Calculated properties

1. CaRuO3 in Pnma: DFT-r2SCAN K0 194 GPa
2. (131) orthorhombic ZrTi2Ni surface in Cmcm, spin-paired calculation: DFT-r2SCAN surface energy 2.23 J/m^2
3. monoclinic K2CoO2 in P21/c: DFT-r2SCAN calculated band gap 1.82 eV
4. (210) cubic Cd6MnO8 surface in Fm-3m: DFT-r2SCAN surface energy 1.16 J/m^2
5. (100) cubic YZrFe4 surface in F-43m: DFT-r2SCAN surface energy 2.07 J/m^2
6. Fe5Co4Ge in R-3m: DFT-r2SCAN maximum local moment m_max 2.98 μB, Js 2.04 T, absolute spin polarisation at the Fermi level 41 %, energetic preference for ferromagnetism over the lowest-lying alternative ordering 51 meV per magnetic atom
7. cubic IrSn2 in Fm-3m: DFT-r2SCAN ΔEf -0.30 eV atom⁻¹
8. tetragonal Nb2FeB2 in P4/mbm: r²SCAN with spin-orbit coupling, self-consistent magnetic anisotropy constant K (r²SCAN, self-consistent) -0.70 MJ/m³, self-consistent r2SCAN magnetic anisotropy energy per magnetic atom -0.251 meV
9. monoclinic Gd2MoO6: r²SCAN+U ρ_calc 7.07 g/cc, formation energy with respect to competing phases -51 meV/atom
10. hexagonal Zr2VMn3 in P63/mmc: DFT-r2SCAN modulus of rigidity (G) 62 GPa, Young's modulus E 148 GPa
11. (112) tetragonal MgMnTe2 surface in P-4m2: DFT-r2SCAN surface energy 0.39 J/m^2
12. monoclinic Ag2CdSiSe3S in Cm: DFT-r2SCAN ρ_calc 5.24 g/cc, formation energy with respect to competing phases 33 meV/atom, atomization energy per atom 3.22 eV atom⁻¹
13. Fe2Co3Al in P-3m1: DFT-r2SCAN V/N 11.4 Å3/atom
14. hexagonal HfRhGa in P-62m: DFT-r2SCAN calculated band gap 0.00 eV
15. (10-10) rhombohedral V3Ru4Si surface in R-3m: DFT-r2SCAN surface energy 2.65 J/m^2
16. tetragonal ScCo4Ge6 in I-42m: DFT-r2SCAN V/N 14.6 Å3/atom
17. γ-LiAlSiO4: the RPA on formation and cohesion (on r²SCAN's orbitals) cohesive energy in the random-phase approximation 5.78 eV atom⁻¹, formation energy E_f at the RPA level -3.07 eV atom⁻¹ [expt.: LiAlSiO4 (eucryptite): formation enthalpy = -2123.3 kJ/mol, or -3.1438 eV/atom (298.15 K)]
18. triclinic Na2Ni3O5 in P-1: r²SCAN+U V/N 9.6 Å3/atom
19. tetragonal CoZnGa in P4/nmm, double counting: fixed, bands: pbesol, kelvin: 600: PBEsol+DMFT at 600 K with a fixed double counting, paramagnetic energy gap from paramagnetic DMFT 0.0 eV, DMFT quasiparticle mass enhancement m*/mb 1.76, electronic specific heat coefficient γ per formula unit from dynamical mean-field theory 14.9 mJ/(mol K²), largest persistent on-site moment along one axis in the paramagnetic DMFT solution 0.37 μB, largest equal-time local moment ⟨m_z²⟩^(1/2) from dynamical mean-field theory (DMFT) 1.37 μB
20. cubic CaMoO4 (calcium molybdate) in F-43m: DFT-HSE06 calculated direct gap Eg^dir 6.05 eV [expt.: CaMoO4 (I41/a): band gap = 4.76 eV (single crystal, optical absorption edge)]
21. monoclinic CaInO2Cl in C2/m: DFT-r2SCAN ρ_calc 4.06 g/cc, formation energy with respect to competing phases 31 meV/atom, atomization energy per atom 4.67 eV atom⁻¹
22. orthorhombic HfBi in Cmcm: the RPA on formation and cohesion (on r²SCAN's orbitals) cohesive energy in the random-phase approximation 4.71 eV atom⁻¹, formation energy E_f at the RPA level -0.27 eV atom⁻¹
23. monoclinic Lu6Ge4O17 in P2/c: DFT-r2SCAN modulus of rigidity (G) 51 GPa, Young's modulus E 134 GPa
24. (11-20) C14 NbMn2 surface: DFT-r2SCAN work function 4.13 eV
25. CdGaSbTe in R3m: DFT-HSE06 calculated direct gap Eg^dir 0.60 eV, calculated band gap with SOC 0.33 eV
26. (0001) hexagonal HfCuGa surface in P63mc: DFT-r2SCAN surface energy 2.14 J/m^2
27. tetragonal ZrNi15Sn4 in P4/mmm: DFT-r2SCAN V/N 12.6 Å3/atom
28. defect chalcopyrite cadmium gallium telluride: DFT-HSE06 calculated direct gap Eg^dir 2.02 eV, calculated band gap with SOC 1.71 eV
29. cubic MgCdFe4O8 in F-43m: r²SCAN+U magnetic moment 0.00 μ_B/atom
30. tetragonal BaPt3Si in P4mm: DFT-r2SCAN K0 127 GPa
31. triclinic KSb2Se4 in P-1: DFT-r2SCAN reaction energy ΔE_rxn for decomposition releasing Se(s) -0.01 eV per Se atom, mass fraction released as Se in the first step 6.6 %
32. Magnéli phase trivanadium pentoxide in P2/c: the RPA on the spins' coupling (on r²SCAN+U's orbitals) (remark: too small to rank the orders) E_AFM − EFM (RPA) 1 meV per magnetic atom